Computed values

Calculations on Nowotny–Juza lithium zinc phosphide with r²SCAN+D3(BJ) yield a computed lowest direct bandgap of 2.311 eV. Calculations on a 2D sheet of WMoS2Se2 (space group Cm, #8) (thickness of 2 layers) with optB88-vdW yield a computed band-gap energy of 1.13 eV. In the lab, WMoS2Se2 (alloy, P63/mmc) shows an optical gap of 1.74 eV (nanostructure, UV-Vis absorbance). With DFT (PBEsol), we obtain for a 2D sheet of Sn2Pt2S4TeSe3 an average distance from each atom to its closest neighbor of 2.480 Å, a thickness between the outermost atoms of 3.360 Å, a cell parameter a of 7.387 Å, a b-axis length of 12.72 Å, an average bond length from Se to its 3 closest atoms of 2.627 Å and an average bond length from Te to its 3 closest atoms of 2.796 Å. With DFT (PBE), we obtain for Cd2Sn2Hg4Te7S (space group I4/mmm, #139) (remark: doubtful: the cell and its end members may not have kept one structure) a mixing enthalpy with respect to P4/mmm CdSnHg2Te4 and P4/mmm CdSnHg2S4 of 19.22 meV per atom. Calculations on a MoAlB MAB phase(001) slab (6.2-Å-thick slab) with vdW-DF (remark: doubtful: it includes the strain energy of another functional's geometry) yield an E_surf of 2.58 J/m². Calculations on ordered CdTe0.5S0.5 (space group P-4m2, #115) with PET-MAD-S 1.6 (machine-learned potential) yield a highest Γ-point phonon frequency of the simulation cell of 247.2 cm^-1 and a mixing enthalpy with respect to F-43m CdTe and F-43m CdS of 38.59 meV per atom. With r2SCAN meta-GGA, we obtain for Cu substituting for Zn (site 3 of 3) in MgZnO2 (space group Cm) (11.1% Cu) a total spin magnetic moment of the cell of 1 μ_B and a maximum local spin moment of 0.676 μ_B. With HSE06 hybrid DFT, we obtain for galena (lead(II) sulfide) (space group Fm-3m, #225) a computed band-gap energy of 0.96 eV. Experiment gives PbS (Fm-3m) a band gap of 0.4 eV (galena). Calculations on a neutral Nb-site vacancy (V_Nb) in TaNbS2Te2 (space group P-6m2, #187) (pure-element reservoirs, 24-atom supercell) with r²SCAN+D3(BJ)-ATM yield an energy of formation of 2.00 eV. Calculations on potassium metaantimonate (space group R-3, #148) with DFT (PBE) yield a cell volume per atom of 16.1 Å3/atom. In the lab, it shows a volume of 15.11 Å³/atom (diffraction). With DFT (PBEsol), we obtain for La5Pb3 (space group P63/mcm) a N(E) within ~0.4 eV of EF of 1.073 states/eV per atom. With HSE06 hybrid DFT, we obtain for a MgCdZn3Se5(11-20) slab (space group R3m, #160) (8.2-Å-thick slab) a computed lowest direct bandgap of 2.982 eV. With PET-OMat-S (machine-learned potential), we obtain for CdSnSb2 (space group P3m1, #156) a cell volume per atom of 36.5 Å3/atom. Calculations on an ordered W0.5Mo0.5Si2(100) slab (space group Cmmm, #65) (9.0-Å-thick slab) with r2SCAN meta-GGA yield an E_surf of 2.36 J/m². With DFT (PBEsol), we obtain for Ta3Ge4Si2 (space group C222, #21) (remark: without LO-TO splitting) a top zone-centre optical mode of 381 cm^-1. With r2SCAN meta-GGA, we obtain for Ru2Al3 (space group I4/mmm, #139) a cell parameter a of 3.075 Å and a lattice constant c of 14.30 Å.